How well do first-principles methods describe As4S4 (C2/c)?

Formation energy. Calculations give -0.162 eV/atom with r2SCAN+D4, -0.159 eV/atom with r2SCAN+rVV10, -0.165 eV/atom with r2SCAN, -0.211 eV/atom with SCAN+rVV10, -0.205 eV/atom with r2SCAN+D3(BJ) and -0.186 eV/atom with rev-vdW-DF2. Experiment gives -134.7 kJ/mol, or -0.1745 eV/atom (formation enthalpy, 298.15 K, fluorine bomb calorimetry).